Computed values

| Crystal | Space group | Case | Method | Remark | Ionization energy [eV] | experiment |
|---|---|---|---|---|---|---|
| CaCdBr4 | C2/m | sheet, 2 layers | r2SCAN+D3(BJ) | - | 7.74 | - |
| orthorhombic Sb2Se3 | Pnma, no. 62 | nanosheet, layer count 1 | LDA | - | 5.24 | Sb2Se3 (orthorhombic, Pbnm setting, Pnma): ionisation energy = 5.13 eV ((100) face, XPS valence band edge and secondary electron cut-off) |
| (11-20) SiC2 surface | P-3m1, no. 164 | slab thickness = 4.4 Å | HSE06@PBE | doubtful: the step to a band edge, which was taken from another method's bands, may not hold here | 5.24 | - |
| LiAlO2 | P41212 | (001) surface, 9.4 Å film | PBE | - | 6.31 | - |
| (100) ordered Mg0.5Zn0.5O surface | Pmn2_1, no. 31 | slab thickness = 5.0 Å | PBE0@PBE | - | 7.53 | - |
| (110) ordered Ge0.5Si0.5O2 surface | C222_1, no. 20 | slab thickness = 5.0 Å | HSE06@PBE | - | 9.83 | - |
| (100) β-Ga2O3 surface | - | slab thickness = 18.2 Å | PBE | - | 7.03 | - |
| (11-20) wurtzite BeO surface | P6_3mc, no. 186 | slab thickness = 10.8 Å | PBE | - | 7.11 | - |
| (100) ordered Sn0.5Si0.5O2 surface | I-4, no. 82 | slab thickness = 13.1 Å | LDA | - | 8.46 | - |
| Na3As-type Rb3As | P63/mmc | (0001) surface, 21.8 Å film | r2SCAN | - | 1.90 | - |
| In5GaTe3Se3 | Cm | sheet, 1 layer | PBE+D3(BJ) | - | 5.60 | - |
| rock-salt CaO | Fm-3m | (001) surface, 14.2 Å film | vdW-DF | - | 3.77 | - |
| InSb | - | thin (110)-oriented layer, thickness ≈ 9 Å, P substituted for the outermost Sb | PBEsol | - | 4.87 | - |
| (001) orthorhombic perovskite ScAlO3 surface | - | slab thickness = 9.8 Å | PBEsol | - | 6.39 | - |
| wurtzite InN | P63mc | (11-20) surface, 5.4 Å film | PBEsol | - | 5.25 | - |
| Sn2AsBr | Pmn2_1, no. 31 | nanosheet, N = 2 layers | vdW-DF-cx | - | 5.20 | - |